Within PBE, WNb$_{2}$ (P$\bar{3}$m1, trigonal) is found to have a unit-cell parameter a of 4.601 Å, a length of lattice vector c of 2.832 Å, a theoretical density of 11.82 g/cm3, a mean nearest-neighbour (NN) spacing of 2.819 Å, a shortest bond length from Nb to its first coordination sphere of 2.818 Å and a distance from Nb to its farthest first-shell neighbor of 2.832 Å.
In experiments on TaN (P-6m2), the volume is 10.78 Å³/atom (diffraction). theta-TaN was studied in LDA, where its volume per atom equals 10.4 Å³/atom.
In experiments on unstrained LiNbO3 (R3c), the optical gap is 3.7 eV (single crystal). Within PBE0@PBE, paraelectric LiNbO$_{3}$ (+1% isotropic strain within the (11$\bar{2}$0) plane) is found to have a calculated VBM–CBM gap of 5.06 eV.
LiPtIn2 (Fm-3m) was studied in PBE, where its bulk modulus B$_{0}$ equals 83 GPa.
Within PBEsol, a 2D sheet of SnMgO$_{2}$ is found to have a harmonic mean of the directional hole effective masses of 1.580 mₑ.
Within PBEsol, NbSi$_{2}$C$_{3}$ (P3m1, trigonal) is found to have a volume per atom of 11.6 Å³/atom.
MgZnSe2 (P3m1) was studied in PBEsol, where its calculated minimum vertical band gap equals 1.571 eV.
In experiments on Ba0.5Sr0.5TiO3 (alloy, Pm-3m), the optical gap is 3.2 eV (film, spin-coated at 8000 rpm on Si, annealed at 850 C, Tauc plot from reflectance). BaSrTi$_{2}$O$_{6}$ (Pmm2, orthorhombic) (+0.8% axial strain in the [001] direction) was studied in r2SCAN, where its calculated VBM–CBM gap equals 2.44 eV.
Zn$_{3}$SeTe$_{2}$ (P3m1, trigonal) (+1% isotropic strain within the (0001) plane) was studied in r2SCAN, where its conduction-band effective mass equals 0.13 mₑ.
Within HSE06, MgSnSiO$_{5}$ (Amm2, orthorhombic) (+2.4% axial strain in the [001] direction) is found to have a calculated VBM–CBM gap of 3.91 eV.
As measured, LiCaAlF6 (P-31c) has an optical gap of 10.7 eV (optical absorption edge). LiCaAlF$_{6}$ (P$\bar{3}$1c, trigonal) was studied in B3LYP, where its calculated minimum vertical band gap equals 10.16 eV.
HfTa2Nb3C6 (Cm) was studied in RPBE (remark: doubtful: it includes the strain energy of another functional's geometry), where its heat of formation equals -0.69 eV atom⁻¹.